Crystal  Space group  Case  Functional  Volume [Å³/atom]  experiment
ZnCdNb2O7  Imma  -  DFT (r2SCAN)  12.3  -
BaLaInO₄  No. 107  -  SevenNet-0 (machine-learned potential)  16.4  -
Cd₅HgSe₃Te₃  No. 8  -0.5% uniaxial strain along [100]  CHGNet 0.3.0 (machine-learned potential)  33.2  -
RuCuAl₂  No. 123  -3% biaxial strain in the (100) plane  DFT (PBE)  13.1  -
NaBiO2  C2/c  -  MACE-MPA-0 (machine-learned potential)  16.0  volume = 15.60 Å³/atom (diffraction)
zincblende HgSe  No. 216  -1.2% biaxial strain in the (111) plane  PET-MAD-S 1.6 (machine-learned potential)  29.4  unstrained HgSe (F-43m): volume = 28.07 Å³/atom (diffraction)
InBPSb  No. 160  -  DFT (r2SCAN)  21.9  -
B-type Sc2O3  C2/m  +1.5% uniaxial strain along [001]  DFT (PBEsol)  11.0  unstrained Sc2O3 (Ia-3): volume = 11.96 Å³/atom (diffraction)
O3-NaCoO₂  No. 166  +2.4% uniaxial strain along [1-100]  vdW-DF2  10.3  -
SrGe2  P-3m1  -  DFT (PBE)  26.1  volume = 25.11 Å³/atom (diffraction)
SnWS₃Se  No. 156  -  rev-vdW-DF2  21.0  -
GaTaS₂Se₂  No. 6  -  PBE+D3(BJ)  22.0  -
VNbO4  Cmmm  spins alternating (110) planes  DFT (PBEsol)  10.8  -
MnFePtNi₉  No. 99  -2% biaxial strain in the (110) plane  DFT (PBE)  11.3  -
BaSi₂  No. 191  -  DFT (PBEsol)  24.2  volume = 26.87 Å³/atom (diffraction)
In₂GaScN₄  No. 82  +1.6% biaxial strain in the (100) plane  DFT (PBEsol)  14.2  -
Ca2WReO6  Fm-3m  -  CHGNet 0.3.0 (machine-learned potential)  13.1  -
stannite Cu2CdGeSe4  I-42m  -1.2% biaxial strain in the (001) plane  DFT (r2SCAN)  22.9  -
LiPbSi  No. 194  -  DFT (r2SCAN)  21.2  -
W₂GeSiO₈  No. 115  -  DFT (PBEsol)  25.1  -
La₂Ni₄Zn₃Ge₃  No. 191  +2.4% biaxial strain in the (0001) plane  SevenNet-0 (machine-learned potential)  17.3  -
cubic perovskite BaTiO₃  -  -4.5% biaxial strain in the (001) plane  DFT (PBEsol)  11.9  unstrained BaTiO3 (Pm-3m): volume = 12.86 Å³/atom (diffraction)
La₃ScO₆  No. 146  +0.8% biaxial strain in the (0001) plane  DFT (PBEsol)  17.3  -
Sr₄MgTi₃O₁₀  No. 119  -  DFT (PBEsol)  13.0  -